DFT results

| Formula | Space group | Case | measured | Theory | Remark | Result |
|---|---|---|---|---|---|---|
| Al4PAs3 | P3m1 | - | - | SevenNet-0 (machine-learned potential) | - | elastic stiffness coefficient c44 31.48 GPa; Poisson's ratio from the Hill-averaged bulk and shear moduli 0.296; Vickers hardness predicted by an empirical model 5.260 GPa; longitudinal sound velocity vl (polycrystalline) 6.029 km s⁻¹; transverse wave speed cT in a polycrystalline solid 3.248 km s⁻¹; θD from the mean sound velocity 380.4 K |
| hexagonal Na3Bi | P63/mmc | - | - | PET-OMat-S (machine-learned potential) | - | elastic stiffness coefficient c44 6.29 GPa; Poisson's ratio from the Hill-averaged bulk and shear moduli 0.257; longitudinal sound velocity vl (polycrystalline) 2.850 km s⁻¹; transverse wave speed cT in a polycrystalline solid 1.630 km s⁻¹; θD from the mean sound velocity 170.0 K |
| trigonal AgLiB₂C₂ | P3̄m1, trigonal | - | - | SevenNet-l3i5 (machine-learned potential) | doubtful: it relaxed to a cell whose proportions differ from the given one's by over 8% | elastic stiffness coefficient c44 1.81 GPa; Poisson's ratio from the Hill-averaged bulk and shear moduli 0.355 |
| trigonal Hg₄SSe₂Te | P3m1, trigonal | in the unit cell of Cd₄SSe₂Te | - | PET-MAD-S 1.6 (machine-learned potential) | - | elastic stiffness coefficient c44 9.99 GPa; Poisson's ratio from the Hill-averaged bulk and shear moduli 0.390; longitudinal sound velocity vl (polycrystalline) 2.929 km s⁻¹; transverse wave speed cT in a polycrystalline solid 1.244 km s⁻¹; θD from the mean sound velocity 135.7 K |
| trigonal NiPdFe₂ | P3m1, trigonal | - | - | EAM (force field) | - | elastic stiffness coefficient c44 35.10 GPa; Poisson's ratio from the Hill-averaged bulk and shear moduli 0.358; longitudinal sound velocity vl (polycrystalline) 4.509 km s⁻¹; transverse wave speed cT in a polycrystalline solid 2.118 km s⁻¹; θD from the mean sound velocity 305.8 K |
| Zr4CrN5 | I4/m | - | - | SevenNet-l3i5 (machine-learned potential) | - | elastic stiffness coefficient c44 81.10 GPa; Poisson's ratio from the Hill-averaged bulk and shear moduli 0.310; longitudinal sound velocity vl (polycrystalline) 6.964 km s⁻¹; transverse wave speed cT in a polycrystalline solid 3.655 km s⁻¹; θD from the mean sound velocity 535.8 K |
| TiCoCuAl | P4mm | - | - | PET-OMat-S (machine-learned potential) | - | elastic stiffness coefficient c44 85.26 GPa; Poisson's ratio from the Hill-averaged bulk and shear moduli 0.315; longitudinal sound velocity vl (polycrystalline) 5.864 km s⁻¹; transverse wave speed cT in a polycrystalline solid 3.048 km s⁻¹; θD from the mean sound velocity 430.4 K |
| tetragonal Sn₂InCuP₄ | I4̄, tetragonal | - | - | PBE | doubtful | elastic stiffness coefficient c44 47.29 GPa; Poisson's ratio from the Hill-averaged bulk and shear moduli 0.259; longitudinal sound velocity vl (polycrystalline) 4.888 km s⁻¹; transverse wave speed cT in a polycrystalline solid 2.788 km s⁻¹; θD from the mean sound velocity 318.0 K |
| tetragonal V₂YCsO₆ | P4/mmm, tetragonal | - | - | PET-OMat-S (machine-learned potential) | - | elastic stiffness coefficient c44 67.89 GPa; Poisson's ratio from the Hill-averaged bulk and shear moduli 0.290; longitudinal sound velocity vl (polycrystalline) 6.854 km s⁻¹; transverse wave speed cT in a polycrystalline solid 3.727 km s⁻¹; θD from the mean sound velocity 536.4 K |
| trigonal In₂PAs | P3m1, trigonal | - | - | PBE | - | elastic stiffness coefficient c44 22.62 GPa; Poisson's ratio from the Hill-averaged bulk and shear moduli 0.281; Vickers hardness predicted by an empirical model 4.093 GPa; longitudinal sound velocity vl (polycrystalline) 4.234 km s⁻¹; transverse wave speed cT in a polycrystalline solid 2.335 km s⁻¹; θD from the mean sound velocity 255.1 K |
| cubic SnAgNi₂ | Fm3̄m, cubic | - | - | PBEsol | - | elastic stiffness coefficient c44 83.50 GPa |
| hexagonal CrB₂ | P6₃/mmc, hexagonal | in the unit cell of WB₂ | unstrained CrB2 (P6/mmm): Poisson's ratio 0.206 (single crystal, 300 K, rectangular parallelepiped resonance), Debye temperature 545 K (calorimetric, low-temperature specific heat) | MACE-MPA-0 (machine-learned potential) | - | elastic stiffness coefficient c44 118.5 GPa; Poisson's ratio from the Hill-averaged bulk and shear moduli 0.011; longitudinal sound velocity vl (polycrystalline) 7.380 km s⁻¹; transverse wave speed cT in a polycrystalline solid 5.191 km s⁻¹; θD from the mean sound velocity 797.1 K |